First-principles data

| Formula | Space group | System | experiment | Method | Remark | Result |
|---|---|---|---|---|---|---|
| K4CoSb2 | C222_1 | - | - | PBE | - | volume 39.2 Å³/atom |
| Sc2SeTe2 | - | 2D slab | - | HSE06 | - | calculated band gap 1.45 eV |
| Ge3C | P2/m | - | - | PET-OMat-S (machine-learned potential) | without LO-TO splitting | top optical phonon 867 cm-1 |
| Ge7C | P3m1 | -0.8% biaxial strain parallel to (0001) | - | r²SCAN | - | strain normal to the (0001) plane 0.204 % |
| InGa2AlO6 | R3 | ε_[0001] = +1%, uniaxial | - | PBE | - | energy relative to the unstrained cell 0.587 meV/atom; uniaxial stress, positive in tension 2.368 GPa |
| Zr4AgCu | C2/m | +1.5% uniaxial strain along [010] | - | r²SCAN | - | lattice constant a 11.85 Å; lattice constant b 3.298 Å; lattice constant c 6.524 Å; density 7.262 g/cm³; mean distance to the nearest neighbour 2.913 Å; shortest distance from Zr to its first shell of neighbours 2.891 Å |
| AsAlO3 | R3m | - | - | r²SCAN | doubtful: it includes the strain energy of another functional's geometry | energy of formation -2.23 eV/atom |
| K2VW5O18 | Cmmm | - | - | PBE+U | - | net moment 0.04 μB/atom |
| TlGaF4 | I-4m2 | - | - | PBEsol | - | bulk modulus 24 GPa |
| Fe2CoNi2 | I4mm | - | - | r²SCAN | - | volume 11.3 Å³/atom |
| TiWCo6 | P4/mmm | - | - | MACE-MPA-0 (machine-learned potential) | - | bulk modulus 220 GPa |
| ZrVP | Pnma | - | a = 6.602, b = 3.538, c = 7.908 Å (diffraction, on the paper's own axes) | PBE | - | lattice constant a 6.637 Å; lattice constant b 3.514 Å; lattice constant c 7.907 Å |
| Gd2IrPdSi2 | Pmc2_1 | - | - | PBE+U | - | net moment 2.40 μB/atom |
| Cs2CdPbBr6 | Fm-3m | - | - | MS2 | - | calculated band gap 1.97 eV |
| Nb2RuAg | P4/mmm | - | - | r²SCAN+rVV10 | - | density of states within about 0.2 eV of the Fermi level 0.919 states/eV per atom; mean Fermi velocity 3.960 10⁵ m/s |
| Ba2Zr2Hf3O12 | R-3 | - | - | vdW-DF-cx | doubtful: it includes the strain energy of another functional's geometry | energy of formation -3.65 eV/atom |